Computed values

- monoclinic LaAs3O8 (Cm): TPSS calculated band gap 2.14 eV
- tetragonal PbAlS2F (P4/mmm), +4.5% shear strain between [001] and [100]: HSE06@PBE calculated band gap 1.00 eV
- orthorhombic Al4P2AsSb (Pmm2), at 1.5 GPa: PBE calculated band gap 0.52 eV
- CuAu-ordered AlGaN2: GW (G0W0@PBEsol) calculated band gap 4.56 eV
- trigonal Ga5AlP6 (P3m1), -1% biaxial strain in the (0001) plane: GLLB-SC calculated band gap 2.27 eV
- tetragonal NaAgB2Se4 (I422), at 4 GPa: WC calculated band gap 0.70 eV
- anatase-type SnO2 (I41/amd): HSE06 calculated band gap 2.87 eV; vs measured: SnO2 (P42/mnm): band gap = 3.6 eV (n-type)
- trigonal Al3As2Sb (P3m1), +1% biaxial strain in the (10-10) plane: HSE06 calculated band gap 1.34 eV
- TiNbN2 (Pmm2), on the lattice of TiWN2: vdW-DF-cx calculated band gap 0.00 eV
- monoclinic SnSi3 (Cm): PBEsol calculated band gap 0.00 eV
- tetragonal CaSnO3 (P4mm): PBE+D3(BJ) calculated band gap 1.90 eV; vs measured: CaSnO3 (perovskite, Pnma): optical gap = 4.44 eV
- hexagonal WMoS2Te2 (P-6m2), -0.5% uniaxial strain along [0001]: LDA calculated band gap 0.00 eV
- β-tridymite SiO2 (P63/mmc), -3% uniaxial strain along [1-100], other dimensions held: GLLB-SC calculated band gap 10.17 eV; vs measured: unstrained SiO2 (quartz, P3121): band gap = 9.0 eV (approximate)
- Tl2ClI, sheet: HSE06@PBE calculated band gap 2.80 eV
- monoclinic Li2HfWO6 (C2), -0.8% uniaxial strain along [001]: HSE06@PBE calculated band gap 5.23 eV
- rutile CoF2: r²SCAN0 calculated band gap 6.54 eV
- cubic TiBr2 (Fm-3m): PBE calculated band gap 0.88 eV
- tetragonal Fe3MnPtNi (P4mm), -2.25% biaxial strain in the (001) plane, other dimensions held: r2SCAN calculated band gap 0.00 eV
- NaAuRe2O8 (I-4), at 6 GPa: r2SCAN calculated band gap 1.39 eV
- PbSnO3 (Cmcm): r²SCAN+rVV10 calculated band gap 2.45 eV; vs measured: PbSnO3 (Fd-3m): band gap = 2.8 eV (powder, UV-vis diffuse reflectance)
- hexagonal Ca7La (P-6m2), -3% biaxial strain in the (0001) plane, other dimensions held: WC calculated band gap 0.00 eV
- monoclinic PbSi2N4 (Pm): PBE0@PBE calculated band gap 2.59 eV
- alpha-SnSe (Pnma), +0.75% uniaxial strain along [010]: rev-vdW-DF2 (remark: doubtful: the k-points may have missed a band edge, or a crossing of bands) calculated band gap 0.65 eV; vs measured: unstrained SnSe (Pnma): band gap = 0.85 eV (300 K, infrared absorption edge)
- H2ZnO2, sheet, +0.5% biaxial strain in its plane: HSE06 calculated band gap 3.91 eV